formula & space group & case & functional & volume per atom [Å^3/atom] & measured \\
\hline
AlB$_2$ & P6/mmm, No. 191 & uniaxially strained by -2% along [1-100] & HSE12 & 8 & - \\
Sn$_3$Ge$_2$Si$_7$ & Cm, No. 8 & uniaxially strained by -1.2% along [001] & PBEsol & 23 & - \\
C5H8Se3 & C2/c & - & r2SCAN+D3(BJ) & 13 & - \\
SrPdAl & P-62m, No. 189 & - & PET-OMat-S (machine-learned potential) & 23 & - \\
Al$_2$TiO$_5$ & Pnnm, No. 58 & under an applied pressure of 20 GPa & r²SCAN & 10 & - \\
NiWSe4 & P2/c & +1.5% uniaxial strain along [100] & r²SCAN & 19 & - \\
HfFeAl5 & P4/mmm & -3.6% biaxial strain in the (110) plane & r²SCAN & 15 & - \\
V$_4$O$_9$ & Pnma, No. 62 & - & MACE-MPA-0 (machine-learned potential) & 12 & volume 11.76 Å³/atom (diffraction) \\
Sc2InGaO6 & R3 & R3 order with 67% unlike pairs & r²SCAN & 12 & - \\
KLaFeCl$_6$ & P312, No. 149 & - & PBEsol & 30 & - \\
Cs$_2$CrClBr$_5$ & I4mm, No. 107 & -1.2% isotropic strain within the (001) plane & PET-OMat-S (machine-learned potential) & 36 & - \\
Sr$_4$Sn$_3$O$_{10}$ & I4/mmm, No. 139 & +1.6% isotropic strain within the (100) plane & r²SCAN & 14 & - \\